compound, symmetry, theory, volume [Å³/atom], observed
CoGdSi3, Fmm2, HSE, 16, -
Al2InNiIr2Ti3, Amm2, r²SCAN, 15, -
Nb4Fe2NiPtSn4, I-4, vdW-DF3-opt2, 18, -
NbTa3Mg8O18, P3, GGA-PBEsol, 11, -
Bi2UO6, P-3m1, CHGNet 0.3.0 (machine-learned potential), 14, -
RhRuCaC2, I-4m2, r²SCAN, 14, -
Sr4AgPtPd6Al8, I-42m, r²SCAN, 20, -
Cd2Ag3CuGe2Se4Te4, P1, PET-MAD-S 1.6+D3(BJ) (machine-learned potential), 28, -
BaPdAgZn, R3m, HSE, 25, -
AuAgLa4Si4, Cm, WC, 24, -
Cd2SnGeAs4, P-42m, GGA-PBEsol, 27, -
Mo4WTi5Ta2, I4/mmm, HSE, 16, -
Ni2Pd2Pt4Fe11Mn, I4mm, GGA-PBEsol, 12, -
Co4Sc3LaGe2Si2, I4mm, r²SCAN, 17, -
Bi2PbS4, R-3m, rVV10, 27, Bi2PbS4 (Pnma): volume 25.19 Å³/atom (diffraction)
Fe2NiW, P4/mmm, MACE-MPA-0 (machine-learned potential), 12, -
Hg2SrZnO4, P2/m, r²SCAN, 16, -
Zn2CdSe3, Cc, HSE, 25, -
CsHgTlCl6, P312, GGA-PBEsol, 34, -
Ga2Li2SeTe3, C2, HSE, 28, -
ReRh3As4, Pm, GGA-PBEsol, 15, -
ZrRh, Cmcm, r²SCAN, 18, ZrRh (Pm-3m): volume 17.24 Å³/atom (diffraction)
CuMnO2, I4122, GGA-PBEsol, 11, CuMnO2 (C2/m): volume 11.38 Å³/atom (diffraction)
RuCrNbTa, P4mm, r²SCAN, 15, -
In2Al3GaP4As2, C2, r2SCAN+SOC, 23, -
NbCa2N3, C2/c, r²SCAN, 15, -
BiPdSe, P213, r²SCAN, 23, -
FeNi6Ga, P4/mmm, GGA-PBEsol, 11, -
GaFeKH6, C2, GGA-PBEsol, 10, -
AgAl, P4/mmm, MACE-MPA-0 (machine-learned potential), 17, AgAl (R-3m): volume 17.18 Å³/atom (diffraction)
rock-salt CoO, Fm-3m, r²SCAN, 9, volume 9.71 Å³/atom (diffraction)
FeCu2Ga3, P4/mmm, r²SCAN, 13, -